Task: estimate the r2SCAN result for Li<sub>2</sub>MgBr<sub>3</sub>Cl (Amm2, #38).
Answer: volume per atom 22.8 A^3/atom

Q: What does r2SCAN give for Al<sub>2</sub>PAs (R-3m, #166)?
A: The volume per atom is 22.5 A^3/atom.

Task: estimate the r2SCAN result for Ni2AuSn2 (P3m1) (at 3 GPa).
Answer: volume per atom 16.5 A^3/atom

Task: estimate the HSE06 result for Pb<sub>3</sub>Sn<sub>2</sub>SeTe<sub>4</sub> (R-3m, #166) (ε<sub>biax</sub> = +0.8% in the (11-20) plane).
Answer: volume per atom 32.9 A^3/atom

Q: What does PET-OMAD-S (machine-learned potential) give for Li2Mg2AsP (P-4m2) (2 + 2 superlattice)?
A: The volume per atom is 18.5 A^3/atom.

Q: What does r2SCAN+D3(BJ) give for β-GaS (P6<sub>3</sub>/mmc, #194) (uniaxially strained by +0.75% along [0001])?
A: The volume per atom is 21.6 A^3/atom.
As measured, unstrained GaS (P63/mmc) has a volume of 21.57 Å³/atom (diffraction).

Task: estimate the PBEsol result for CaIn<sub>3</sub> (Pm-3m, #221).
Answer: volume per atom 24.9 A^3/atom

Task: estimate the B3LYP result for SiGe (P3m1, #156) (at 3 GPa).
Answer: volume per atom 21.3 A^3/atom

Task: estimate the HSE12s+SOC result for Y<sub>3</sub>Au<sub>2</sub>Ga (P4/mmm, #123) (uniaxially strained by +1.5% along [100]).
Answer: volume per atom 23.3 A^3/atom

Task: estimate the SevenNet-l3i5 (machine-learned potential) result for Ca<sub>3</sub>Al<sub>2</sub>GaSi<sub>2</sub>NbO<sub>14</sub> (C2, #5).
Answer: volume per atom 12.5 A^3/atom

Task: estimate the r2SCAN result for Sc<sub>6</sub>P<sub>3</sub>TeSe<sub>2</sub> (C2/m, #12).
Answer: volume per atom 20.4 A^3/atom

Task: estimate the r2SCAN result for Be<sub>2</sub>Si<sub>2</sub>P<sub>3</sub>Bi (C2, #5).
Answer: volume per atom 18.8 A^3/atom

Q: What does HSE06 give for V<sub>2</sub>Co<sub>3</sub>Al (P4/mmm, #123)?
A: The volume per atom is 12.1 A^3/atom.

Task: estimate the r2SCAN+SOC result for TaNbN<sub>2</sub> (Pmm2, #25).
Answer: volume per atom 10.8 A^3/atom

Task: estimate the LDA result for AgGaSe2 (C2).
Answer: volume per atom 23.6 A^3/atom
In experiments on AgGaSe2 (I-42d), the volume is 24.42 Å³/atom (diffraction).

Task: estimate the LDA result for NaInBr4 (I-4).
Answer: volume per atom 33.2 A^3/atom
Measurements on NaInBr4 (P212121) find a volume of 32.80 Å³/atom (diffraction).

Q: What does HSE06+D3(BJ) give for SiTe<sub>2</sub> (Ibam, #72) (ε<sub>biax</sub> = -1.5% in the (001) plane)?
A: The volume per atom is 30.2 A^3/atom.

Q: What does r2SCAN+D3(BJ) give for GaSb (at 4.5 GPa)?
A: The volume per atom is 26.5 A^3/atom.

Task: estimate the mBEEF result for Ca<sub>3</sub>Si<sub>5</sub> (P-62m, #189).
Answer: volume per atom 22.7 A^3/atom

Q: What does PBEsol give for MnAu5 (P-62m) (at 3 GPa)?
A: The volume per atom is 16.3 A^3/atom.

Task: estimate the r2SCAN result for MnNiIrSn (Pmmm, #47).
Answer: volume per atom 14.7 A^3/atom

Task: estimate the SCAN+rVV10 result for MoCr<sub>7</sub> (I4/mmm, #139) (ε<sub>biax</sub> = -2% in the (001) plane).
Answer: volume per atom 11.4 A^3/atom

Task: estimate the PBEsol result for KPtO<sub>6</sub>I (P312, #149) (ε<sub>biax</sub> = +0.75% in the (11-20) plane).
Answer: volume per atom 15.7 A^3/atom

Q: What does HSE06 give for cubic CaSiO<sub>3</sub> perovskite (Pm-3m, #221) (ε<sub>biax</sub> = +4.5% in the (110) plane)?
A: The volume per atom is 9.7 A^3/atom.
When unstrained CaSiO3 (P-1) is measured, the volume is 13.23 Å³/atom (diffraction).